Task: estimate the r2SCAN+D3(BJ)-ATM result for an iodine-on-tellurium substitution (site 3 of 4) in Hg3SeTe2 (#156) (1 out of 16).
Answer: substitutional energy -0.3 eV

Q: What does optB88-vdW give for a bismuth-on-arsenic substitution in As2Li4Sr (#166) (1 out of 14)?
A: The calculated largest Eg near the Fermi energy is 0.896 eV and the calculated HOMO-LUMO gap is 0.896 eV.

Q: What does DFT-LDA give for the Pb3S2Se2Sn(110) surface (#123) (8.9 Å thick film)?
A: The valence band maximum below the vacuum level is 4.5 eV.

Task: estimate the HSE result for the (110) surface of RhNi4Al5 (P4/mmm) (8.2 Å film).
Answer: E_vac − EF 4.8 eV

Experiment gives bulk OSiSr3 (Pnma) a band gap of 0.84 eV (powder, diffuse reflectance).
Task: estimate the HSE result for the orthorhombic antiperovskite OSiSr3(100) surface (3.5 Å thick film).
Answer: calculated minimum direct band gap 0.443 eV

Task: estimate the r2SCAN+rVV10 result for a 2D form of Cl4ORuTl (#12) (1 ML).
Answer: ΔEf -0.9 eV atom⁻¹

Q: What does GGA-PBEsol give for neutral antisite gold on the indium sublattice (5-fold site) in AuBaIn3 (#107) (25-site supercell, all Δμ = 0 relative to the elemental phases)?
A: The energy of formation is -0.1 eV.

Task: estimate the DFT-LDA result for a tantalum-on-titanium substitution in CrGa3Ti4 (#139) (1 out of 16).
Answer: N(E) within ~0.4 eV of EF 0.746 states/eV per atom

Task: estimate the RPA@r2SCAN result for O8Si3Ti (#71).
Answer: TiO2–SiO2 mixing energy (P42/mnm endmembers as reference) 83.25 meV atom⁻¹

Q: What does LAK give for the BeHg3Te4(100) surface (#121) (15.7 Å thick film) (remark: doubtful: the cells may differ in a second way, such as a distortion that only some of them made, so their differences needn't come from the stated change)?
A: The EA is 4.1 eV.

Task: estimate the r²SCAN result for C2PSV4 (#187).
Answer: elastic tensor component C33 380.9 GPa, elastic tensor component C44 170.4 GPa, Hill-averaged Poisson ratio 0.240, polycrystalline longitudinal sound velocity 8.675 km s⁻¹, isotropic aggregate VS 5.075 km s⁻¹ and θD^el 750.8 K

Task: estimate the PET-OMat-S (machine-learned potential) result for a neutral vacant cadmium site in Cd2O4Sn (#12) (28-site supercell, all Δμ = 0 relative to the elemental phases).
Answer: energy of formation 4.5 eV